PET-OMAD-S (machine-learned potential) predicts that KTaO3 (potassium tantalate) (space group Pm-3m) has a cell volume per atom of 13 Å³/atom. In experiments on it, the volume is 12.69 Å³/atom (298 K, diffraction).
HSE06@PBE predicts that AlB3N2As2 (space group Pmm2) has a theoretical E_gap of 0.9 eV.
optB88-vdW gives antifluorite rubidium sulfide (at 6 GPa) a cell volume per atom of 32 Å³/atom. When Rb2S (Fm-3m) at ambient pressure is measured, the volume is 37.31 Å³/atom (diffraction).
PET-OMat-S (machine-learned potential) gives RuCoAl (space group I4mm) a formation enthalpy of -0.3 eV/atom.
DFT (PBEsol) predicts that Pb2HgS2Te (space group P3m1) has a cell volume per atom of 30 Å³/atom.
DFT (PBE) predicts that Mg2LaTaN4 (space group I-4m2) has an electron band mass of 0.23 m_0.
DFT (r2SCAN) gives TaNbC (space group P3m1) (biaxial ε_∥ = +1.5%, (10-10) plane) an E(ε) − E(0) of 8.659 meV atom⁻¹ and an average in-plane stress (σ_xx + σ_yy)/2 (tensile > 0) of 6.654 GPa.
DFT (PBEsol) predicts that TiMoH (space group Cm) (-1% axial strain in the [001] direction) has a cell length a of 4.773 Å, a b-axis lattice constant of 3.096 Å, a cell length c of 4.514 Å, a D_calc of 7.263 g/cm^3, a mean nearest-neighbor separation of 1.849 Å and a distance from titanium to the closest atom in its first coordination shell of 1.880 Å.
DFT (LDA) gives BaSrHf2S6 (space group P-6m2) (remark: doubtful: it includes the strain energy of another functional's geometry) a formation enthalpy of -1.9 eV/atom.
DFT (PBE) predicts that CrCTe (space group Pmn21) (-1% biaxial strain in the (010) plane) has a cell volume per atom of 15 Å³/atom.
AM05 predicts that rock-salt HfB (space group Fm-3m) has a mean density of states in a window of roughly ±0.2 eV centred on E_F of 0.550 states/eV per atom and an average Fermi velocity of 6.817 10⁵ m/s.
DFT (PBEsol) predicts that L10 TiGa has a cell length a of 2.780 Å, a cell length c of 3.903 Å, a D_calc of 6.474 g/cm^3, a mean nearest-neighbor separation of 2.770 Å, a distance from gallium to the closest atom in its first coordination shell of 2.770 Å and a maximum first-shell bond length around gallium of 2.780 Å.
DFT (PBE) predicts that Ag2Bi2S3Te3 (space group Cm) has a D_calc of 5.973 g/cm^3, a mean nearest-neighbor separation of 2.628 Å, a cell length a of 10.30 Å, a b-axis lattice constant of 8.325 Å, a cell length c of 8.108 Å and a ∠(a, c) of the conventional cell of 117.1 degrees.
DFT (PBE) gives TiGeO4 (space group Cmmm) a theoretical E_gap of 1.3 eV.
DFT (PBEsol) predicts that ScInN2 (space group I41/amd) has a D_calc of 6.538 g/cm^3 and a mean nearest-neighbor separation of 2.231 Å.
DFT (PBEsol) gives Ni2GeSi (space group P21/m) a cell volume per atom of 12 Å³/atom.
revTPSS gives Zr3Ti2Si3 (space group P63/mcm) a cell volume per atom of 17 Å³/atom.
DFT (PBE) predicts that Mn2Pd3Sn (space group P-3m1) has a formation enthalpy of -0.3 eV/atom.
PET-MAD-S 1.6 (machine-learned potential) gives Pb3C2Ge (space group I-4m2) a stiffness matrix element C44 of 35.23 GPa.
SCAN predicts that NbRh (space group Pmma) has a mean density of states in a window of roughly ±0.2 eV centred on E_F of 0.894 states/eV per atom and an average Fermi velocity of 4.291 10⁵ m/s.
DFT (PBEsol) predicts that Ga3AlN4 (space group Cm) has a cell volume per atom of 11 Å³/atom.
DFT (LDA) predicts that YNbSe2Te2 (space group P-6m2) (at 6 GPa) has a mean density of states in a window of roughly ±0.2 eV centred on E_F of 0.929 states/eV per atom.
EAM (force field) gives Fe2Co2PtNi3 (space group Pmm2) (-0.8% axial strain in the [100] direction) a cell volume per atom of 11 Å³/atom.
DFT (r2SCAN) predicts that NiAs-type nickel bismuthide (remark: without LO-TO splitting) has a highest Γ-point phonon frequency of 209 1/cm.
SCAN predicts that Pt6PbSi2 (space group P-6) (cell parameters taken from Pt6GeSi2) has a theoretical E_gap of 0.0 eV.
r2SCAN+rVV10 gives Cu2S (copper(I) sulfide) (space group Cmcm) a cell volume per atom of 16 Å³/atom. When Cu2S (P43212) is measured, the volume is 15.02 Å³/atom (diffraction).
DFT (r2SCAN) predicts that ZrMo2N3 (space group P6322) (biaxial ε_∥ = +1.2%, (11-20) plane) has a theoretical E_gap of 0.0 eV.
DFT (PBEsol) gives TaMo3C4 (space group Pm-3m) (on the lattice of TaTi3C4) a Poisson's ratio (Voigt–Reuss–Hill average) of 0.280, a longitudinal wave velocity of the polycrystalline aggregate of 7.895 km/s, a polycrystalline transverse sound velocity of 4.366 km/s and a θ_D^el of 667.1 K.
DFT (PBE) predicts that MgCd2Zn2O5 (space group R3m) has a formation enthalpy of -1.4 eV/atom.
DFT (PBE) predicts that cubic perovskite PbSnO3 (space group Pm-3m) (at 5 GPa) has a Poisson's ratio (Voigt–Reuss–Hill average) of 0.262, a longitudinal wave velocity of the polycrystalline aggregate of 5.517 km/s, a polycrystalline transverse sound velocity of 3.135 km/s and a θ_D^el of 432.5 K.
DFT (PBE) gives In5PAs2Sb2 (space group R3m) (at 2 GPa) a cell length a of 4.405 Å, a cell length c of 54.11 Å, a D_calc of 5.471 g/cm^3, a mean nearest-neighbor separation of 2.667 Å, a distance from indium to the closest atom in its first coordination shell of 2.548 Å and a maximum first-shell bond length around indium of 2.827 Å.
SevenNet-l3i5+D3(BJ) (machine-learned potential) gives In2AlN3 (space group Imm2) (-1.2% axial strain in the [001] direction) a lowest zone-center optical phonon frequency (negative if imaginary) of 108.1 1/cm.